DFT results

- Au2SnSb (space group P4/mmm): revTPSS density of states N(E) averaged over approximately EF ± 0.2 eV 0.438 states/eV per atom, Fermi velocity averaged over the Fermi surface 11.51 10⁵ m/s
- Sc5As4Se (space group Immm): SevenNet-l3i5 (machine-learned potential) lowest ω_opt(Γ) (< 0 if imaginary) 79.76 cm⁻¹
- Mg2HgZn2S5 (space group I-4m2), constrained to the Mg2HgZn2Se5 lattice: r²SCAN-L calculated E_gap 1.29 eV
- PtPd5 (space group C2/m): MACE-MPA-0 (machine-learned potential) lowest ω_opt(Γ) (< 0 if imaginary) 92.75 cm⁻¹
- ScGaAl2O6 (space group P-3m1), constrained to the ScInAl2O6 lattice: LAK calculated E_gap 3.57 eV
- NaBaHgBi (space group F-43m): MACE-MPA-0 (machine-learned potential) formation enthalpy -0.61 eV per atom
- HfNb4 (space group C2/m): HSE06 density of states N(E) averaged over approximately EF ± 0.2 eV 1.074 states/eV per atom
- TiNb3C4 (space group Pmm2): vdW-DF3-opt1 formation enthalpy -0.34 eV per atom
- SrMg3PbN4 (space group P-1), P1-ordered, unlike-pair fraction 27%: r2SCAN (remark: doubtful) directional harmonic mean hole mass ⟨1/mh*⟩⁻¹ 1.606 mₑ
- Hf3VSe8 (space group R-3m): rev-vdW-DF2 formation enthalpy -1.14 eV per atom
- KBaBi (space group P-62m): PET-OMat-S (machine-learned potential) (remark: without LO-TO splitting) highest Γ-point phonon frequency 139 cm⁻¹
- V5CoSi2 (space group P-4m2), uniaxially strained by +1.2% along [110]: r2SCAN ⟨ε⊥⟩ -0.278 %
- MgAl10O16 (space group R3m), uniaxially strained by -0.8% along [1-100]: HSE06 length of lattice vector a 5.625 Å, lattice constant c 27.14 Å, ρ 3.665 g/cm^3, ⟨dNN⟩ 1.811 Å, minimum distance from Al to its nearest neighbors 1.743 Å, maximum distance from Al to its first-shell neighbors 2.014 Å
- C6H11NO2 (space group P-1), uniaxially strained by +1.5% along [010]: r²SCAN+D3(BJ)-ATM (remark: doubtful: a label or description may not fit the structure that was computed) directional harmonic mean hole mass ⟨1/mh*⟩⁻¹ 4.340 mₑ, σ (uniaxial, tension positive) 0.203 GPa
- sodium thiophosphate (Na3PS4) (space group Pmn21): r²SCAN+D3(BJ) calculated E_gap 3.32 eV; vs experimental value: Na3PS4 (P-421c): band gap = 4.05 eV (powder, UV-vis diffuse reflectance)
- Ir2Co5 (space group R-3m): EV93 magnetic moment 1.37 Bohr magnetons per atom
- CoCrS2Br2, sheet, +2% uniaxial strain along the shortest lattice vector, other dimensions fixed: PBEsol CBM depth below vacuum 5.51 eV
- CoAu6Al (space group P4/mmm): EAM (force field) (remark: not the ground state) elastic stiffness constant C44 46.21 GPa, Γ-point frequency of the computational cell's topmost phonon branch 220.2 cm⁻¹, VRH Poisson's ratio 0.400, longitudinal sound velocity vl (polycrystalline) 3.492 km/s, transverse sound velocity vt of the polycrystalline aggregate 1.425 km/s, Debye temperature from elastic constants 189.7 K
- Sr2CoAuIn4 (space group Amm2): vdW-DF-cx density of states N(E) averaged over approximately EF ± 0.2 eV 0.628 states/eV per atom
- Fe2Pt3Ni2 (space group R3m): MACE-MPA-0 (machine-learned potential) bulk modulus B 211 GPa
- AuSbO2 (space group R-3m): r2SCAN ρ 8.956 g/cm^3, ⟨dNN⟩ 2.210 Å, length of lattice vector a 3.426 Å, lattice constant c 19.19 Å, ⟨d⟩ from the Au site to its 6 NNs 2.212 Å
- KHf2PbO6 (space group C2/c), on the lattice of KTi2PbO6: r2SCAN density of states N(E) averaged over approximately EF ± 0.4 eV 0.177 states/eV per atom
- Cs2Na2ZrSe4 (space group C222): TPSS (remark: doubtful: it includes the strain energy of another functional's geometry) formation enthalpy -1.33 eV per atom
- CoCuNi4Al8 (space group P2/m): MACE-MPA-0 (machine-learned potential) average volume per atom 13.3 Å³ per atom